Simulation summary

Task: estimate the HSE06+D3(BJ)-ATM result for Nb<sub>2</sub>Br<sub>3</sub>Cl<sub>5</sub> (space group P1, triclinic) (remark: doubtful: it includes the strain energy of another functional's geometry).
Answer: enthalpy of mixing ΔH<sub>mix</sub> from the C2/m end members NbCl<sub>4</sub> and NbBr<sub>4</sub> 16.46 meV/atom

Q: What does PBEsol give for GdY<sub>5</sub> (space group Amm2, orthorhombic)?
A: The DOS within ~0.2 eV of E<sub>F</sub> is 1.902 states/eV per atom, the electron spin polarization in an energy window around E<sub>F</sub> is -0.92 % and the highest spin magnetic moment among all atomic sites is 7.251 Bohr magnetons.

Task: estimate the optB88-vdW result for a sheet of TiSnS2Se2 (space group C2/m) (1 layer) (remark: doubtful: it includes the strain energy of another functional's geometry).
Answer: ΔE<sub>f</sub> -0.78 eV per atom

Task: estimate the PBEsol result for a neutral sulfur monovacancy (VS) (site 2 of 4) in a sheet of HfZr<sub>2</sub>TaS<sub>8</sub> (supercell of 24 atoms).
Answer: E<sub>vac</sub> − E<sub>F</sub> 5.09 eV

Q: What does MACE-MPA-0 (machine-learned potential) give for the (10-10) facet of PtVSi (space group P6<sub>3</sub>/mmc, hexagonal) (3.6 Å thin film)?
A: The surface energy is 1.58 J m⁻².

Task: estimate the HSE06 result for In<sub>2</sub>GaAlO<sub>6</sub> (space group R3, rhombohedral).
Answer: calculated E<sub>g</sub> 4.13 eV

Task: estimate the LDA result for a sheet of BN (space group P-6m2) (3 layers).
Answer: calculated E<sub>g</sub> 4.27 eV
In the lab, BN (P-6m2) shows an optical gap of 6.1 eV (film, 1 layer, 10 K, deep-UV reflectance and photoluminescence).

Q: What does r²SCAN give for N substituting for C in 2H-SiC (space group P63mc) (5.56% N)?
A: The cell length a is 3.076 Å, the c is 5.024 Å, the mean dopant–neighbour distance over the 4 closest atoms is 1.908 Å and the relative change in volume per atom is -0.362 %.

Q: What does LDA give for a two-dimensional crystal of WMoO<sub>6</sub> (space group Pmn2<sub>1</sub>, orthorhombic) (2-layer stack)?
A: The CBM depth below vacuum is 7.93 eV.

Task: estimate the HSE06 result for niobium-site antimony (SbNb) in Cu<sub>3</sub>NbSe<sub>4</sub> (space group P-42m, tetragonal) (biaxially strained by -3% in the ordered crystal's own (001) plane, 1 out of 4).
Answer: calculated width of the largest electronic gap close to E<sub>F</sub> 1.111 eV and calculated HOMO-LUMO energy gap ΔE<sub>HL</sub> 0.855 eV
When Cu3NbSe4 (P-43m) is measured, the optical gap is 2.17 eV (from a Tauc plot for direct transitions, at an unstated temperature, by diffuse reflectance, on a powder).

Task: estimate the PET-OMat-S+D3(BJ) (machine-learned potential) result for InSb<sub>3</sub>Se<sub>3</sub>Te<sub>3</sub> (space group Pm, monoclinic).
Answer: VRH shear modulus G 18.98 GPa, VRH-averaged elastic modulus E 49.17 GPa and isotropic Poisson ratio (VRH) 0.295

Q: What does vdW-DF-C09 give for rock-salt MnO (space group Fm-3m, cubic) (remark: not the ground state)?
A: The net magnetic moment μ is 2.25 μB per atom.

Task: estimate the MACE-MPA-0+D3(BJ) (machine-learned potential) result for selenium-site iodine (ISe) (site 4 of 4) in HfZrSe<sub>4</sub> (space group P-3m1, trigonal) (1-in-24 replacement).
Answer: energy of substitution -0.22 eV

Q: What does PBE+D3(BJ) give for a neutral indium monovacancy (VIn) (site 2 of 3) in In<sub>3</sub>Al<sub>2</sub>P<sub>3</sub>As<sub>2</sub> (space group Cm, monoclinic) (30-site supercell, all Δμ = 0 relative to the elemental phases) (remark: doubtful: it includes the strain energy of another functional's geometry)?
A: The energy of formation is 2.47 eV.

Q: What does PBEsol give for HfB2 (space group Cmmm)?
A: The cell volume per atom is 9.8 Å3/atom.
In experiments on HfB2 (P6/mmm), the volume is 9.90 Å³/atom (diffraction).

Task: estimate the MACE-MPA-0 (machine-learned potential) result for In2AlAs2Sb (space group P3m1) (remark: without LO-TO splitting).
Answer: highest-frequency Γ mode without LO–TO splitting 330 cm-1